First-principles data

At the DFT-PBEsol level, Zr6NbC7 (R-3m) shows a density of states within about 0.4 eV of the Fermi energy of 0.219 states/eV per atom.
At the DFT-PBEsol level, In<sub>2</sub>Pd<sub>4</sub>YCa (P-6m2) shows a density of states within about 0.4 eV of the Fermi energy of 0.500 states/eV per atom.
At the rVV10 level, Ni2TeSe3 (R-3m) shows a density of states within about 0.4 eV of the Fermi energy of 0.600 states/eV per atom, a C<sub>11</sub> of 83.97 GPa, a C<sub>12</sub> of 43.59 GPa, a C<sub>13</sub> of 23.18 GPa, a C<sub>33</sub> of 55.16 GPa and a C<sub>44</sub> of -4.53 GPa.
At the optPBE-vdW level, Fe<sub>Co</sub> in Co<sub>2</sub>CaBP (I4mm) (1-in-10 replacement) shows a density of states within about 0.4 eV of the Fermi energy of 0.453 states/eV per atom.
At the DFT-HSE06 level, Sn<sub>Hf</sub> (site 1 of 2) in TiZrHfN<sub>3</sub> (P-6m2) (1-in-8 replacement) shows a density of states within about 0.4 eV of the Fermi energy of 0.226 states/eV per atom.
At the DFT-HSE06 level, Hf substituting for Y in LaYRu2Zn (Cm) (1 in 6) shows a density of states within about 0.4 eV of the Fermi energy of 0.475 states/eV per atom.
At the DFT-r2SCAN level, a neutral Ag vacancy in AuAgCuIn (P3m1) (36-atom cell) shows a density of states within about 0.4 eV of the Fermi energy of 0.281 states/eV per atom.
According to DFT (LDA), As<sub>S</sub> in Cu<sub>3</sub>SbS<sub>4</sub> (P-43m) (dopant: As, 12.5%) has a density of states within about 0.4 eV of the Fermi energy of 0.428 states/eV per atom.
According to OFR2, O<sub>F</sub> in ordered Sr<sub>0.5</sub>Ca<sub>0.5</sub>F (R-3m) (dopant: O, 6.25%) (remark: doubtful: the average over energy may be far from the value at the Fermi level itself, and can even change the other way) has a density of states within about 0.4 eV of the Fermi energy of 0.283 states/eV per atom.
At the SOGGA level, Pd substituting for Nb in A15 Nb3Sn (Pm-3n) (1 in 24) shows a density of states within about 0.4 eV of the Fermi energy of 0.987 states/eV per atom.
At the DFT-PBEsol level, ordered Ba<sub>0.5</sub>Ca<sub>0.5</sub>RuO<sub>3</sub> (Pmn2<sub>1</sub>) (remark: doubtful: a missing or small moment may come from starting with too little spin, or none) shows a density of states within about 0.4 eV of the Fermi energy of 0.812 states/eV per atom and an E<sub>mix</sub> (ref. CaRuO<sub>3</sub> and BaRuO<sub>3</sub>, both Pnma) of 46.56 meV atom⁻¹.
At the r2SCAN+rVV10 level, Ni<sub>Pt</sub> in PtRh<sub>2</sub>Mg<sub>5</sub> (Pbam) (1-in-4 replacement) shows a density of states within about 0.4 eV of the Fermi energy of 0.378 states/eV per atom.
At the r2SCAN+SOC level, Ti<sub>Ta</sub> (site 1 of 2) in AlTa<sub>4</sub>B<sub>10</sub> (P6/mmm) (dopant: Ti, 6.25%) shows a density of states within about 0.4 eV of the Fermi energy of 0.239 states/eV per atom.
At the DFT-PBEsol level, Fe<sub>3</sub>VTa<sub>2</sub> (P6<sub>3</sub>/mmc) shows a density of states within about 0.4 eV of the Fermi energy of 1.314 states/eV per atom, an electron spin polarization in an energy window around E<sub>F</sub> of -11.08 %, a VRH shear modulus G of 84.75 GPa, an aggregate Young's modulus Y (VRH) of 226.4 GPa, a C<sub>11</sub> of 398.8 GPa and a C<sub>12</sub> of 182.0 GPa.
According to r2SCAN+SOC, AlCu<sub>4</sub>Sc (F-43m) has a density of states within about 0.4 eV of the Fermi energy of 0.251 states/eV per atom.
At the DFT-PBEsol level, ordered W<sub>0.5</sub>Mo<sub>0.5</sub>RhCo<sub>2</sub> (Amm2) shows a density of states within about 0.4 eV of the Fermi energy of 0.829 states/eV per atom, an electron spin polarization in an energy window around E<sub>F</sub> of -2.20 % and a maximum atom-resolved spin moment of 0.517 μ_B.
At the DFT-r2SCAN level, Co substituting for Au in TiAu4 (C2/m) (1 in 24) shows a density of states within about 0.4 eV of the Fermi energy of 0.405 states/eV per atom.
According to GAM, Ti2Ta3NbMn6 (I4mm) has a density of states within about 0.4 eV of the Fermi energy of 0.658 states/eV per atom and an electron spin polarization in an energy window around E<sub>F</sub> of -35.47 %.
At the HSE12s level, neutral P<sub>Cu</sub> in Zn<sub>2</sub>Cu<sub>2</sub>Eu<sub>3</sub>P<sub>4</sub> (P-3m1) (supercell of 33 atoms) shows a density of states within about 0.4 eV of the Fermi energy of 0.079 states/eV per atom, an electron spin polarization in an energy window around E<sub>F</sub> of 53.08 %, a total spin magnetic moment of the cell of 63 μ_B and a maximum atom-resolved spin moment of 6.954 μ_B.
At the OFR2 level, La6GeAs3S2 (P-1) shows a density of states within about 0.4 eV of the Fermi energy of 0.282 states/eV per atom.
At the r2SCAN-L level, Re<sub>Si</sub> in CaF2-type nickel disilicide (1-in-32 replacement) shows a density of states within about 0.4 eV of the Fermi energy of 0.331 states/eV per atom.
At the DFT-r2SCAN level, V<sub>5</sub>S<sub>8</sub> (pentavanadium octasulfide) (C2/m) shows a density of states within about 0.4 eV of the Fermi energy of 0.498 states/eV per atom, an electron spin polarization in an energy window around E<sub>F</sub> of 17.53 % and a maximum atom-resolved spin moment of 1.698 μ_B. As measured, it has an ordered moment of 1.5 μB (for V, neutron diffraction).
At the DFT-r2SCAN level, Cu<sub>4</sub>La<sub>2</sub>AsP<sub>2</sub> (C222<sub>1</sub>) shows a density of states within about 0.4 eV of the Fermi energy of 0.430 states/eV per atom and an E<sub>mix</sub> (ref. La<sub>2</sub>Cu<sub>4</sub>P<sub>3</sub> and La<sub>2</sub>Cu<sub>4</sub>As<sub>3</sub>, both I-4m2) of -8.115 meV atom⁻¹.
At the DFT-HSE06 level, neutral V<sub>La</sub> in Al<sub>3</sub>ZnPd<sub>4</sub>La<sub>2</sub> (C222) (supercell of 30 atoms) shows a density of states within about 0.4 eV of the Fermi energy of 0.529 states/eV per atom.